crystal; symmetry; case; experiment; functional; remark; result
ordered CdS0.5Se0.5; R-3m, rhombohedral; at 2 GPa; -; PBE; -; "unit-cell edge length a 3.931 angstrom; unit cell dimension c 19.30 angstrom; calculated density 6.478 g/cm^3; mean nearest-neighbor separation 2.764 angstrom; avg. NN distance at the Cd site (6 neighbors) 2.782 angstrom"
HfZr2TiO8; C222; +1.2% biaxial strain in the (001) plane; -; PBEsol; -; calculated smallest direct gap 3.025 eV
Fe5Ni3Pt2; R-3m, rhombohedral; -; -; PBE; -; "electronic DOS in a window of about ±0.2 eV centered on the Fermi energy 1.322 states/eV per atom; spin polarization near the Fermi level -77.45 %; highest spin magnetic moment among all atomic sites 2.947 Bohr magnetons"
TiMoN; I4_1md, tetragonal; -; -; PBEsol; -; "electronic DOS in a window of about ±0.4 eV centered on the Fermi energy 0.714 states/eV per atom; energy per atom referenced to the I-4m2 atomic arrangement -12.70 meV/atom"
ordered Si0.5Ge2.5N4; Pm, monoclinic; +1.5% uniaxial strain along [001]; -; HSE06@PBE; -; calculated smallest direct gap 3.941 eV
AlInMnNi; P4/mmm, tetragonal; +1% biaxial strain in the (001) plane; -; PBEsol; -; atomic volume 14 A^3/atom
InBAsBi; R3m; on the lattice of InBAsSb; -; PBE; doubtful; electronic DOS in a window of about ±0.2 eV centered on the Fermi energy 0.066 states/eV per atom
LiSbTi2S6; R3, rhombohedral; +0.75% uniaxial strain along [0001]; -; PBE0; -; calculated smallest direct gap 1.941 eV
galena (lead monosulfide); -; -; highest zone-centre phonon = 65 cm⁻¹ (at 300 K); PBEsol; without LO-TO splitting; highest optical phonon frequency at Γ 68 cm^-1
PNbS4; I-4; -; -; PBE; without LO-TO splitting; highest optical phonon frequency at Γ 414 cm^-1
Fe3Co2Pd5; C2/m, monoclinic; +0.8% biaxial strain in the (100) plane; -; LDA; -; "electronic DOS in a window of about ±0.2 eV centered on the Fermi energy 1.020 states/eV per atom; spin polarization near the Fermi level -72.25 %; highest spin magnetic moment among all atomic sites 2.967 Bohr magnetons"
InAl4BN6; P3m1; -; -; LDA; -; atomic volume 10 A^3/atom
BiGe2InTe5; P3m1, trigonal; -; -; optB86b-vdW; -; calculated smallest direct gap 0.624 eV
HfCo4P2; P42/mnm; -; -; PBE; -; formation energy per atom -0.7 eV/atom
Sr2MnS4; I4/mmm; +1.2% biaxial strain in the (001) plane; -; PBEsol; -; magnetic moment 0.5 μB per atom
CoCu; P-6m2, hexagonal; on the lattice of CoPd; -; PBEsol; -; calculated bandgap energy 0.0 eV